DFT results

Q: What does PBEsol give for tetragonal LaOF (P4/nmm)?
A: The volume is 14 Å³/atom.
In experiments on LaOF (R-3m), the volume is 15.96 Å³/atom (diffraction).

Task: estimate the GFN1-xTB (tight binding) result for trigonal In$_5$GaP$_6$ (P3m1) (+1.5% uniaxial strain along [0001]).
Answer: volume 26 Å³/atom

Q: What does PET-OMat-S (machine-learned potential) give for Ta2V3CN4 (P3m1) (+2.4% biaxial strain in the (10-10) plane)?
A: The volume is 10 Å³/atom.

Q: What does PET-OMat-S (machine-learned potential) give for vacancy-ordered double perovskite Cs$_2$PbCl$_6$ (Fm-3m)?
A: The volume is 35 Å³/atom.
In experiments on it, the volume is 31.39 Å³/atom (diffraction).